Calculated properties

r2SCAN run on BaGe6 [Cmcm] finished: formation energy = -0.18 eV per atom
the Bethe-Salpeter equation (on r2SCAN's bands) run on delafossite CuScO2 [R-3m] finished: binding energy of the lowest singlet exciton by the Bethe-Salpeter equation = 0.280 eV, separation of the first bright exciton from the lowest singlet = 0.000 meV, total oscillator strength of the first bright exciton = 3.68 per nm³, best-polarised oscillator strength of the first bright exciton = 5.5 per nm³; vs experiment: exciton binding = 0.38 eV (the top of a reported range from 0.3 eV)
HSE06 run on OsAsP [Pmn21] finished: calculated band gap = 1.36 eV
r2SCAN+rVV10, harmonic run on GeIr2Se3 [P21], element: Ge finished: lowest optical phonon at Γ (negative if imaginary) by r2SCAN = 111 cm⁻¹, highest phonon at Γ without the LO shift by r2SCAN = 273 cm⁻¹, lowest phonon among the waves that double the cell (negative if imaginary) by r2SCAN = 71 cm⁻¹, most imaginary phonon (negative, or 0 if there is none) by r2SCAN = 0 cm⁻¹, top of the phonon spectrum by r2SCAN = 279 cm⁻¹, mean phonon frequency by r2SCAN = 191 cm⁻¹